B2 LuIr (Pm-3m) by r²SCAN → average volume per atom 18.6 Å^3/atom; vs experiment: volume = 18.50 Å³/atom (diffraction)
β-Ge$_{3}$N$_{4}$ (P6$_{3}$/m) by PBE0 → average volume per atom 12.3 Å^3/atom
Ba2 Cl1 Cs1 S4 Sn1 (P2$_{1}$/c) by rVV10 → average volume per atom 31.3 Å^3/atom; vs experiment: volume = 30.44 Å³/atom (153 K, diffraction)
manganese tantalum oxide (Mn$_{3}$Ta$_{2}$O$_{8}$) (I4$_{1}$/a) by optB86b-vdW → average volume per atom 11.9 Å^3/atom; vs experiment: volume = 11.81 Å³/atom (100 K, diffraction)
barium tin sulfide (BaSnS$_{2}$) (P2$_{1}$/c) by r²SCAN → average volume per atom 29.7 Å^3/atom; vs experiment: volume = 28.57 Å³/atom (diffraction)
IrGe (Pnma) by AM05 → average volume per atom 15.3 Å^3/atom; vs experiment: volume = 15.37 Å³/atom (diffraction)
Ca12Al14O33 (I-4) by r2SCANh → average volume per atom 14.4 Å^3/atom
eta′-Cu$_{6}$Sn$_{5}$ by PBE → average volume per atom 18.4 Å^3/atom; vs experiment: volume = 17.78 Å³/atom (diffraction)
Nb2SnC MAX phase (P63/mmc) by r²SCAN → average volume per atom 15.9 Å^3/atom
potassium oxide (K$_{2}$O$_{2}$) (Cmce) by PBE0 → average volume per atom 19.0 Å^3/atom; vs experiment: volume = 19.10 Å³/atom (diffraction)
Ag2 Rb1 S4 Sb1 (P3$_{2}$21) by PBEsol → average volume per atom 25.9 Å^3/atom; vs experiment: volume = 26.49 Å³/atom (diffraction)
barium vanadium oxide (BaV$_{6}$O$_{11}$) (P6$_{3}$/mmc) by r2SCANh → average volume per atom 10.8 Å^3/atom
rubidium lead bromide (RbPb$_{2}$Br$_{5}$) (I4/mcm) by LAK → average volume per atom 34.1 Å^3/atom; vs experiment: volume = 32.05 Å³/atom (diffraction)
half-Heusler TiPtSn by BEEF-vdW → average volume per atom 20.4 Å^3/atom; vs experiment: volume = 19.48 Å³/atom (diffraction)
potassium niobium sulfide (K$_{4}$Nb$_{2}$S$_{11}$) (Pca2$_{1}$) by r²SCAN → average volume per atom 26.5 Å^3/atom; vs experiment: volume = 25.87 Å³/atom (293 K, diffraction)
Pb3Bi2S6 (Cmcm) by r2SCANh (remark: it relaxed far from the starting structure) → average volume per atom 26.2 Å^3/atom; vs experiment: volume = 25.89 Å³/atom (diffraction)
YFe$_{3}$ intermetallic (R-3m) by BLYP → average volume per atom 15.8 Å^3/atom
strontium gold silicide (SrAuSi$_{3}$) (I4mm) by MS2 → average volume per atom 19.1 Å^3/atom
pyrite-type RhSe$_{2}$ by PBEsol → average volume per atom 17.9 Å^3/atom; vs experiment: volume = 17.84 Å³/atom (diffraction)
Br2 Hg3 Se2 (C2/m) by r2SCAN0 → average volume per atom 30.1 Å^3/atom; vs experiment: volume = 28.79 Å³/atom (diffraction)
praseodymium hydride (PrH$_{2}$) (Fm-3m) by BLYP → average volume per atom 14.9 Å^3/atom; vs experiment: volume = 13.80 Å³/atom (diffraction)
Mn1 P1 S3 (C2/m) by HSE06+D3 (remark: D3 may have made this false) → average volume per atom 19.6 Å^3/atom
ferberite (FeWO$_{4}$) (P2/c) by MS2 → average volume per atom 10.0 Å^3/atom; vs experiment: volume = 11.25 Å³/atom (diffraction)
orthorhombic perovskite NdScO$_{3}$ by BEEF-vdW → average volume per atom 13.3 Å^3/atom; vs experiment: volume = 12.91 Å³/atom (diffraction)
As1 H6 N1 O4 (I-42d) by vdW-DF3-opt2 → average volume per atom 9.3 Å^3/atom; vs experiment: volume = 9.53 Å³/atom (diffraction)
defect chalcopyrite HgIn$_{2}$Se$_{4}$ by vdW-DF-cx → average volume per atom 28.3 Å^3/atom; vs experiment: volume = 28.00 Å³/atom (diffraction)
RuGa$_{2}$ intermetallic (Fddd) by LDA → average volume per atom 13.5 Å^3/atom
potassium niobium oxide (KNb$_{3}$O$_{8}$) (Cmcm) by rVV10 → average volume per atom 15.3 Å^3/atom; vs experiment: volume = 14.91 Å³/atom (diffraction)
double perovskite Ba$_{2}$NiWO$_{6}$ by r2SCAN0 → average volume per atom 13.0 Å^3/atom; vs experiment: volume = 13.11 Å³/atom (diffraction)
chalcopyrite AgFeSe$_{2}$ (I-42d) by revPBE → average volume per atom 25.0 Å^3/atom
aragonite CaCO$_{3}$ by r²SCAN → average volume per atom 11.2 Å^3/atom; vs experiment: volume = 11.35 Å³/atom (diffraction)
niobium bromide (NbBr$_{5}$) (P-1) by PBE0 → average volume per atom 40.1 Å^3/atom; vs experiment: volume = 30.28 Å³/atom (215 K, diffraction)